crystal, space group, system, functional, volume [Å³ per atom], experimental value
tetragonal RhPdAg2Zn4 intermetallic, P4/mmm, -, r2SCAN, 15, -
monoclinic Mn3V2O8 (manganese vanadium oxide), C2/m, -, r2SCAN, 11, Mn3V2O8 (Cmce): volume = 11.99 Å³/atom (diffraction)
TaVB2, Amm2, no spin, r2SCAN, 10, -
KMgAlF6, Imma, -, r2SCAN, 14, -
Li2Y3CuGe3, P-6m2, -, r2SCAN, 20, -
rhombohedral Tl2Y2SnTe5 (thallium yttrium tin telluride), R3m, -, r2SCAN, 35, -
orthorhombic SrZrSe3 (strontium zirconium selenide), Pnma, -, r²SCAN+rVV10, 26, -
ZrTiCu, I4mm, -, r2SCAN, 17, -
α-RhBi2, -, -, r2SCAN, 25, volume = 24.14 Å³/atom (diffraction)
layered antiperovskite Na4OI2, -, -, PBE, 26, volume = 24.67 Å³/atom (diffraction)
hexagonal TlVBr3 (thallium vanadium bromide), P63/mmc, -, r²SCAN+rVV10, 28, -
cubic Cs3Sb, Fm-3m, NM calculation, PBE, 51, -
tetragonal ordered Cs0.2K0.8, I4/mmm, -, r2SCAN, 91, -
hexagonal Rh6IrB3 (rhodium iridium boride), P63mc, -, r2SCAN, 12, -
triclinic Pb3I5Br, P-1, -, PBE, 68, -
tetragonal SrRh2Sb2 (strontium rhodium antimonide), P4/nmm, NM calculation, PBE, 23, -
hexagonal LaIr3Ga2 intermetallic, P6/mmm, -, r2SCAN, 18, -
orthorhombic RbLiZrF6 (rubidium lithium zirconium fluoride), Cmcm, -, r2SCAN, 15, -
monoclinic Mg2Mn3ReO8 (magnesium manganese rhenium oxide), C2/m, -, r2SCAN, 11, -
orthorhombic Tl2PdTe2 (thallium palladium telluride), Pbam, -, r²SCAN+rVV10, 29, -
CaTi(BO3)2, R-3, -, r²SCAN+rVV10, 10, -
orthorhombic MgF2·5H2O, Pbcn, -, r²SCAN+D3, 8, -
monoclinic KHg2TlAs2 (potassium mercury thallium arsenide), P21/m, -, r²SCAN+rVV10, 26, -
monoclinic C5Cl5, Cm, -, r²SCAN+rVV10, 19, -